Formula & Symmetry & Case & Method & Remark & Calculated energy gap [eV] & expt. \\
\hline
tetragonal Ru1 Ti2 Zr1 & P4mm, no. 99 & - & LDA & - & 0.00 & - \\
rhombohedral C1 Sc3 & R$\bar{3}$m, no. 166 & - & PBEsol & - & 0.00 & - \\
trigonal Mo4 Ta1 W1 & P$\bar{3}$m1, no. 164 & - & LDA & - & 0.00 & - \\
rhombohedral Pb3 Se1 Sn2 Te4 & R$\bar{3}$m, no. 166 & under biaxial strain of +1.6% in the (11$\bar{2}$0) plane, other dimensions fixed & HSE06 & - & 0.65 & - \\
monoclinic Ge1 I2 S1 Sr4 & P2/m, no. 10 & - & PBEsol & - & 0.00 & - \\
chalcopyrite AgAlSe$_2$ & I$\bar{4}$2d, no. 122 & ε_[100] = -2%, uniaxial & r²SCAN & - & 1.79 & unstrained AgAlSe2 (chalcopyrite, I-42d): band gap = 2.55 eV \\
Mg3ZnO4 & Imm2 & - & HSE06 & - & 4.22 & - \\
tetragonal ordered Hf$_{0.5}$Ti$_{0.5}$Au & P4mm, no. 99 & ε$_{biax}$ = -0.75% in the (001) plane & r²SCAN+D3(BJ)-ATM & - & 0.00 & - \\
orthorhombic ordered Mg$_{0.25}$Cd$_{0.75}$S$_{0.75}$Te$_{0.25}$ & Pmn2$_1$, no. 31 & - & HSE06 & - & 2.35 & - \\
tetragonal In2 S8 Zn5 & I$\bar{4}$m2, no. 119 & - & HSE06 & - & 2.63 & In2 S8 Zn5 (P3m1): band gap = 2.88 eV (powder, diffuse reflectance) \\
Cu3Au3Ga2 & Fmmm & - & HSE03 & doubtful: it relaxed to a cell whose proportions differ from the given one's by over 8% & 0.00 & - \\
β-Ga$_2$O$_3$ & - & ε$_{biax}$ = -1.5% in the (001) plane & MS-B86bl & - & 2.71 & unstrained Ga2O3 (beta, monoclinic, C2/m): band gap = 4.6 eV (powder, 300 K, diffuse reflectance) \\